Computed values

## ZnRh3W2 (#123), neutral V_Zn defect, periodic cell with 24 atoms
SOGGA results
density of states N(E) averaged over approximately EF ± 0.4 eV: 0.699 states/eV per atom

## Sc8As3PTe3 (#166)
HSE results
density of states N(E) averaged over approximately EF ± 0.4 eV: 0.423 states/eV per atom

## ReBaF6 (#166)
PBEsol+SOC results
largest on-site spin moment: 2.362 μB
maximum absolute m_orb over all atomic sites: 0.119 μB

## Al2Hf3, (100) slab, ~11 Å thick, outermost Al replaced by In
GGA-PBEsol results
density of states N(E) averaged over approximately EF ± 0.2 eV: 1.106 states/eV per atom

## La2Rh2In (P4/mbm), (100) surface, 3.8 Å film
SevenNet-l3i5 (machine-learned potential) results
specific surface energy: 0.7 J m⁻²

## CoAuO2 (#166)
GGA-PBEsol results
remark: doubtful: the gap is so narrow that the bands may be crossed or inverted
computed bandgap energy: 0.0 eV

## Ga2Al4AsSb5 (C2), Ge substituting for Sb (site 2 of 5), 1 in 15
r²SCAN results
energy of substitution: 1.0 eV

## BaRhBiO6 (P312), (11-20) surface, 8.1 Å film
GGA-PBEsol results
ionisation energy: 6.0 eV

## Hg11BiTe12 (C2)
GGA-PBEsol results
a: 15.33 Å
lattice parameter b: 8.881 Å
c-axis length: 10.46 Å

## BaBi2O6 (Fddd)
GGA-PBEsol results
computed bandgap energy: 1.2 eV
lab value: BaBi2O6 (P-31m): optical gap = 1.93 eV (diffuse reflectance)

## CaBa8 (#139), (100)-oriented surface, 12.8 Å thick layer
HSE12s results
remark: doubtful: the cells may differ in a second way, such as a distortion that only some of them made, so their differences needn't come from the stated change
density of states N(E) averaged over approximately EF ± 0.2 eV: 1.532 states/eV per atom

## SnZrS3Se (#8), 2D form, N = 2 layers
rVV10 results
remark: doubtful: the smearing may have much effect on the result
electron affinity: 6.3 eV

## Ga2LaAg3O6 (#12)
HSE results
average distance from Ga to its 6 nearest neighbors: 2.028 Å
average distance from La to its 6 nearest neighbors: 2.395 Å

## Zr6FeSb2 (P-62m)
r²SCAN results
a: 7.816 Å
c-axis length: 3.614 Å
lab value: a = 7.756, c = 3.658 Å (polycrystal, powder X-ray diffraction)

## Sc4BiSe2 (P21/m), Sb substituting for Bi, 1 in 4
optB88-vdW results
remark: doubtful: it includes the strain energy of another functional's geometry
energy of substitution: -0.6 eV

## BiSc6Se3 (#11)
BEEF-vdW results
density of states N(E) averaged over approximately EF ± 0.4 eV: 0.720 states/eV per atom

## Ni2PdGe2 (#1), Au_Pd defect (12-fold site), 1/6 substitution
r2SCAN+SOC results
remark: doubtful: it includes the strain energy of another functional's geometry
energy of substitution: 1.0 eV

## HfGe2 (Cmcm), (110) surface, 11.0 Å film
GGA-PBEsol results
work function: 3.4 eV

## Ta3Hf2 (#12), (001)-oriented surface, 14.5 Å thick layer
DFT-LDA results
density of states N(E) averaged over approximately EF ± 0.2 eV: 1.247 states/eV per atom

## SnV2 (#139), (101)-oriented surface, 12.1 Å thick layer
HSE results
computed bandgap energy: 0.0 eV

## Sn2Ti2ZrSe10, neutral V_Ti defect in a sheet, periodic cell with 30 atoms
DFT-LDA results
remark: doubtful: the moment doesn't fit the electron count, so bands are partly filled on this k-mesh
net magnetic moment of the simulation cell (spin only): 1.645 μB
largest on-site spin moment: 0.136 μB

## CoHfSi2 (#63), (001)-oriented surface, 13.6 Å thick layer
r2SCAN+rVV10 results
specific surface energy: 1.9 J m⁻²

## ZnSbN (Cm), Cd substituting for Zn (site 2 of 2), 1 in 10
HSE06+D3(BJ) results
remark: doubtful: the average over energy may be far from the value at the Fermi level itself, and can even change the other way
density of states N(E) averaged over approximately EF ± 0.4 eV: 0.160 states/eV per atom

## Cu4Sc3Si4 (#12)
GGA-PBEsol results
density of states N(E) averaged over approximately EF ± 0.4 eV: 0.265 states/eV per atom

## CaLa2P (R-3m), (11-20) surface, 4.0 Å film
r2SCAN+SOC results
work function: 2.4 eV

## ordered Ta0.5Nb0.5WCo4 (#156), neutral V_W defect (next to 12 Co, 1 Nb and 3 Ta), pure-element reservoirs, 36-atom supercell
GGA-PBEsol results
remark: doubtful: the cells may be in different spin or electronic states, so their differences needn't come from the stated change
defect formation enthalpy ΔHf: 2.5 eV

## Al3In3P5Sb (#6), Cd_In defect (next to 3 P and 1 Sb), 1/6 substitution
GGA-PBEsol results
energy of substitution: 0.5 eV

## ZnPb2O2Cl2 (#12), 2D form, number of layers: 1
HSE results
electron affinity: 2.1 eV

## Ga2Mn2Si (#164), (10-10)-oriented surface, 10.4 Å thick layer
vdW-DF-cx results
magnetic moment per atom: 0.9 Bohr magnetons per atom

## W3GeSi5, (110) film, about 9 Å thick, with Sn for the outermost Ge
GGA-PBEsol results
work function: 4.4 eV

## η-AuSn4 (Ccce), (001) surface, 13.0 Å film
optB88-vdW results
remark: doubtful: it includes the strain energy of another functional's geometry
specific surface energy: 0.5 J m⁻²

## NbZr2Se6, 2D form
r²SCAN results
a: 3.700 Å
lattice parameter b: 19.28 Å
separation of the outermost nuclei along the surface normal: 3.216 Å